Calculated properties

monoclinic Ga2S3, Ga-site Sb (site 1 of 2), 1/24 substitution; evGW0@PBEsol; calculated largest energy gap near the Fermi level: 2.799 eV; calculated energy separation between the highest filled and lowest empty states: 2.799 eV; vs measured: undoped Ga2S3 (monoclinic, Cc): band gap = 3.05 eV (single crystal, 300 K, thermoreflectance)
orthorhombic Bi2SrS4 in Cmcm, no. 63, S-site As (next to 4 Bi), 6.25% As doping; r2SCAN (remark: doubtful); calculated largest energy gap near the Fermi level: 0.438 eV
Ge3Si in Cmcm, Ga substituting for Ge (next to 4 Ge), 1 in 24; HSE06; calculated largest energy gap near the Fermi level: 0.629 eV; calculated energy separation between the highest filled and lowest empty states: 0.000 eV
orthorhombic Ga2SrS4 in Cccm, no. 66, Sr-site K, 1/4 substitution; r2SCAN+D3(BJ); calculated largest energy gap near the Fermi level: 3.095 eV; calculated energy separation between the highest filled and lowest empty states: 0.000 eV; vs measured: undoped Ga2SrS4 (orthorhombic, Fddd): band gap = 4.4 eV
rhombohedral YNa2CsBr6 in R3, no. 146; HSE06; calculated largest energy gap near the Fermi level: 5.554 eV; calculated energy separation between the highest filled and lowest empty states: 5.554 eV
tetragonal YLaO2Te in I4mm, no. 107, Te-site S, 1/5 substitution; HSEsol; calculated largest energy gap near the Fermi level: 2.640 eV; calculated energy separation between the highest filled and lowest empty states: 2.640 eV
trigonal CoCs2S2F in P-3m1, no. 164, neutral Co on the S site, supercell of 24 atoms; GW (G0W0 from r2SCAN) (remark: doubtful); calculated largest energy gap near the Fermi level: 0.489 eV; calculated energy separation between the highest filled and lowest empty states: 0.489 eV
orthorhombic MoO3 in Pnna, no. 52; vdW-DF3-opt1; calculated largest energy gap near the Fermi level: 1.702 eV; calculated energy separation between the highest filled and lowest empty states: 1.702 eV; vs measured: MoO3 (α, orthorhombic, Pnma): optical gap = 3.1 eV (powder, 298 K, approximate, UV-Vis diffuse reflectance)
AlSeAt in C2/m, neutral Al-on-Se antisite, 36-atom cell; HSE06+D3(BJ) (remark: doubtful); calculated largest energy gap near the Fermi level: 1.067 eV; calculated energy separation between the highest filled and lowest empty states: 1.067 eV
trigonal Zn3Hg2MgTe6 in P3m1, no. 156; optB86b-vdW; calculated largest energy gap near the Fermi level: 0.229 eV; calculated energy separation between the highest filled and lowest empty states: 0.229 eV
monoclinic Zn3Mg3S4Se2 in Cm, no. 8, neutral Mg on the Se site (next to 1 Mg and 3 Zn), supercell of 36 atoms; HSE06; calculated largest energy gap near the Fermi level: 1.704 eV; calculated energy separation between the highest filled and lowest empty states: 1.704 eV
monoclinic B6P5As in Cm, no. 8, neutral P-site vacancy (site 4 of 5), supercell of 24 atoms; DSH (remark: doubtful: the cell, or its vacuum, may be too small for this result); calculated largest energy gap near the Fermi level: 1.579 eV; calculated energy separation between the highest filled and lowest empty states: 1.579 eV
tetragonal NiFr2O2 in I4/mmm, no. 139; r2SCAN; calculated largest energy gap near the Fermi level: 1.897 eV; calculated energy separation between the highest filled and lowest empty states: 1.897 eV
monoclinic Ga4CaO7 in C2/c, no. 15, Ga-site Re (site 2 of 2), 1/8 substitution; optB86b-vdW; calculated largest energy gap near the Fermi level: 1.836 eV; calculated energy separation between the highest filled and lowest empty states: 0.276 eV
Hf2ZrS4Se2 in P3m1; evGW@r2SCAN; calculated largest energy gap near the Fermi level: 1.581 eV; calculated energy separation between the highest filled and lowest empty states: 1.581 eV
triclinic ZrHf3Sr4O12 in P-1, no. 2, O-site As (site 6 of 6), 1/24 substitution; r2SCAN50 (remark: doubtful); calculated largest energy gap near the Fermi level: 4.279 eV
t-ZrO2, Zr-site Mn, 1/8 substitution; DD-RSH-CAM; calculated largest energy gap near the Fermi level: 4.060 eV; calculated energy separation between the highest filled and lowest empty states: 4.060 eV; total magnetization of the cell: 3 μ_B; highest spin moment of any atom: 3.415 μ_B; vs measured: undoped ZrO2 (tetragonal, P42/nmc): band gap = 5.8 eV
orthorhombic SnZnKCs in Ama2, no. 40, neutral Sn-site vacancy, supercell of 32 atoms; r2SCAN50 (remark: doubtful); calculated largest energy gap near the Fermi level: 2.021 eV; calculated energy separation between the highest filled and lowest empty states: 2.021 eV
monoclinic TiHfS2Se2 in C2/m, no. 12, neutral Hf on the Ti site, supercell of 36 atoms; PBE0+SOC; calculated largest energy gap near the Fermi level: 1.135 eV; calculated energy separation between the highest filled and lowest empty states: 1.135 eV
Ba5Nb4O15 in P-3m1, Li substituting for Nb (3-fold site), 1 in 4; HSE06; calculated largest energy gap near the Fermi level: 1.768 eV; calculated energy separation between the highest filled and lowest empty states: 0.000 eV; total magnetization of the cell: 2 μ_B; highest spin moment of any atom: 0.562 μ_B; vs measured: undoped Ba5Nb4O15 (P-3m1): band gap = 3.78 eV (powder, diffuse reflectance)
MgPbSe2 in P-1; SCAN0; calculated largest energy gap near the Fermi level: 1.963 eV; calculated energy separation between the highest filled and lowest empty states: 1.963 eV
triclinic SnPb2MgSe4 in P-1, no. 2, Se-site Cl (next to 1 Mg, 3 Pb and 2 Sn), 1/16 substitution; LAK; calculated largest energy gap near the Fermi level: 0.866 eV; calculated energy separation between the highest filled and lowest empty states: 0.000 eV
ε-InSe; BEEF-vdW; calculated largest energy gap near the Fermi level: 0.493 eV; calculated energy separation between the highest filled and lowest empty states: 0.493 eV; vs measured: band gap = 1.31 eV (4 K, near-band-edge photoluminescence peak)
cubic MnMg26Se27 in F-43m, no. 216; HISS; calculated largest energy gap near the Fermi level: 3.882 eV; calculated energy separation between the highest filled and lowest empty states: 3.882 eV; highest spin moment of any atom: 4.598 μ_B